cubic antimony(III) oxide by a Pourbaix diagram (r2SCAN+D4, with tabulated energies of ions and oxides) -> largest share of its atoms other than O and H that dissolve or leave as gas at pH 1 from −0.7 to 0.7 V 100 %, volume of the solids with oxygen that it turns into where it is least stable at pH 1 from −0.7 to 0.7 V, over its own 0.0, largest driving force to decompose in water at pH 1 from −0.7 to 0.7 V 1.25 eV per atom